First-principles data

ThAgAsO in R-3m by r²SCAN => formation energy -1.93 eV/atom
triclinic GdFeIn12Se21 in P1, No. 1 by r2SCAN+rVV10 => formation energy -0.72 eV/atom
tetragonal Ca2CuAlO3S in P4/nmm, No. 129 by r²SCAN => formation energy -2.62 eV/atom
rhombohedral Sc3Hf4N8 in R-3m, No. 166 by r²SCAN => formation energy -1.93 eV/atom
hexagonal ErMgNi in P-62m, No. 189, spin-unpolarized by r²SCAN => formation energy -0.28 eV/atom
trigonal Ni5O8 in P3121, No. 152 by r2SCAN+U => formation energy -0.87 eV/atom
triclinic calcium pyrovanadate in P-1, No. 2 by r2SCAN+rVV10 => formation energy -3.05 eV/atom [expt.: formation enthalpy -3083 kJ/mol, or -2.905 eV/atom (298 K, Kubaschewski's thermochemical tables)]
Nb2TcB2 in P4/mbm by r²SCAN => formation energy -0.75 eV/atom
orthorhombic Ti8SnGe7Sb4Te4 in Cmm2, No. 35 by r²SCAN => formation energy -0.49 eV/atom
trigonal Mg9Zn3As4Te6 in P3m1, No. 156 by r2SCAN+rVV10 => formation energy -0.78 eV/atom
monoclinic CsGdF4 in P21/m, No. 11 by r²SCAN => formation energy -3.92 eV/atom
ZnCoVO4 in Imma by r2SCAN+U => formation energy -1.93 eV/atom
rhombohedral Na2NbSbO6 in R-3, No. 148 by r²SCAN => formation energy -2.26 eV/atom
cubic Th3Ir3O11 in Pn-3, No. 201 by r²SCAN => formation energy -2.43 eV/atom
hexagonal InTi4N3 in P63/mmc, No. 194 by r²SCAN => formation energy -1.59 eV/atom
tetragonal Cu4Te3S in I-42m, No. 121 by r2SCAN+rVV10 => formation energy -0.10 eV/atom